r²SCAN run on CsAu(IO3)4 (P-1, no. 2) finished: volume per atom = 17.6 Å3/atom [experiment: CsAu(IO3)4 (C2): volume = 17.16 Å³/atom (293 K, diffraction)]
r²SCAN+rVV10 run on CsSbO2 (C2/c, no. 15), (010) surface plane finished: E_surf = 0.23 J m-2
r²SCAN run on coesite PON finished: E_f = -1.20 eV atom⁻¹ [experiment: PON (alloy, I-42d): formation enthalpy = -371.7 kJ/mol (298 K, high-temperature solution calorimetry in sodium molybdate melt)]
band alignment in G0W0 (on r²SCAN's bands) run on ThNAt (P4/nmm, no. 129), (001) surface plane finished: ionisation potential of the most stable crystal face from one-shot GW = 6.60 eV
HSE06+D3 run on PbHg3Si2F18 (P-3, no. 147) finished: E_f = -2.35 eV atom⁻¹
LDA run on Ba2ScInO5 (Ima2, no. 46) finished: volumetric mass density = 6.05 g/cc
r²SCAN run on YNi4As2 (P42/mnm, no. 136) finished: volumetric mass density = 8.10 g/cc, signed distance to the hull of all other phases (positive above) = 4 meV per atom, E_coh per atom = 4.71 eV atom⁻¹, density of states at the Fermi energy = 0.73 per eV per atom
linear response in LDA run on ZrNi2Si2 (I4/mmm, no. 139) finished: largest Stoner product = 0.49
PET-MAD, on a structure that it relaxed and DFT didn't run on ScNiSn (Pnma, no. 62), (101) surface plane finished: C adsorption energy from a machine-learned potential (structure relaxed with the same potential) = 1.49 eV
PBE run on Sr4Cu13 (R-3m, no. 166), (0001) surface plane finished: WF = 2.17 eV
r²SCAN+U run on ilmenite-type CuVO3 (R-3, no. 148) finished: volumetric mass density = 5.47 g/cc, signed distance to the hull of all other phases (positive above) = 7 meV per atom
r²SCAN+U, at the ground state's structure run on Ca2SiSe4 (Pnma, no. 62) finished: Eu²⁺ 5d level depth below the CBM (est.) = 0.42 eV